First-principles data

When AsB4N2P (space group P3m1) is calculated with PET-OMat-S (machine-learned potential), the volume is 9.3 Å³/atom.

We ran HSE06 on BaSr3Pd (space group I4mm) and found that its volume is 48.6 Å³/atom.

We ran r²SCAN on PdRh2 (space group P-3m1) and found that its resistivity times mean free path, ρλ (in the basal plane) is 4.056 10⁻¹⁶ Ω m² and its resistivity times mean free path, ρλ (along c) is 5.413 10⁻¹⁶ Ω m².

When AlAuSr2 (space group R3m) (in the Sr2PdAl lattice) is calculated with PBEsol, the density of states within about 0.2 eV of the Fermi level is 0.953 states/eV per atom, the mean Fermi velocity is 3.268 10⁵ m/s, the Drude plasma energy (mean over directions) is 3.547 eV, the Drude plasma energy (in the basal plane) is 3.870 eV, the resistivity times mean free path, ρλ (mean over directions) is 17.19 10⁻¹⁶ Ω m² and the resistivity times mean free path, ρλ (in the basal plane) is 15.77 10⁻¹⁶ Ω m².

We ran MACE-MPA-0 (machine-learned potential) on IrPtRuTi (space group Pmmm) and found that its shear modulus (Hill average) is 139.0 GPa, its Young's modulus (Hill average) is 355.2 GPa, its Poisson's ratio (Hill average) is 0.277, its longitudinal speed of sound in a polycrystal is 5.469 km/s, its transverse speed of sound in a polycrystal is 3.035 km/s and its elastic Debye temperature is 410.4 K.

When AgCu4In (space group Cmmm) is calculated with rev-vdW-DF2, the volume is 14.2 Å³/atom.

We ran AM05 on BeZn4S5 (space group I-4m2) and found that its calculated smallest direct gap is 2.560 eV.

We ran PBEsol on RhSn2 (space group I4/mcm) and found that its highest zone-centre vibration of the computed cell is 234.6 cm⁻¹.

When delafossite AlCuO2 (space group R-3m) ([11-20] axis strained uniaxially by +0.8%) is calculated with DD-RSH-CAM (remark: doubtful: the k-points may have missed a band edge, or a crossing of bands), the calculated band gap is 4.43 eV.

When CdO3Sr2 (space group Immm) is calculated with r²SCAN, the lowest optical phonon at the zone centre (negative if imaginary) is 65.08 cm⁻¹, the mean electronic relative permittivity is 4.135 and the long-wavelength refractive index (mean over directions) is 2.034.

We ran OFR2 on CuMo4Pt3 (space group Cmm2) and found that its density of states within about 0.2 eV of the Fermi level is 0.653 states/eV per atom.

We ran r²SCAN on C2Zr3 (space group P-3m1) ((11-20) biaxial strain, ε = -1.5%) and found that its lattice constant a is 3.318 Å, its lattice constant c is 7.979 Å, its density is 6.425 g/cm³, its mean distance to the nearest neighbour is 2.265 Å, its shortest distance from C to its first shell of neighbours is 2.240 Å and its longest distance from C to its first shell of neighbours is 2.387 Å.

When As2SiZn (I-42d) is measured, the thermal conductivity is 14 W/(m K) (298 K) and the thermal conductivity is 0.14 W/(cm K), or 14 W/(m K) (300 K). We ran PBEsol on chalcopyrite As2SiZn (space group I-42d) and found that its lowest optical phonon at the zone centre (negative if imaginary) is 70.88 cm⁻¹, its mean lattice thermal conductivity at 300 K is 19.35 W/(m K), its lattice thermal conductivity across the c axis at 300 K is 19.61 W/(m K), its lattice thermal conductivity along the c axis at 300 K is 18.81 W/(m K) and its mean lattice thermal conductivity at 300 K with a single isotope of each element is 20.01 W/(m K).

As measured, As2CdSr2 (Cmc21) has a volume of 28.52 Å³/atom (150 K, diffraction). We ran HSE06 on As2CdSr2 (space group Cmc2_1) and found that its volume is 29.1 Å³/atom.

We ran PET-OMat-S (machine-learned potential) on RuTaW2 (space group F-43m) and found that its lowest optical phonon at the zone centre (negative if imaginary) is 126.1 cm⁻¹.

When InGa4P5 (space group R3m) (-1% uniaxial strain along [0001]) is calculated with SG4, the energy relative to the unstrained cell is 1.041 meV/atom and the uniaxial stress, positive in tension is -1.485 GPa.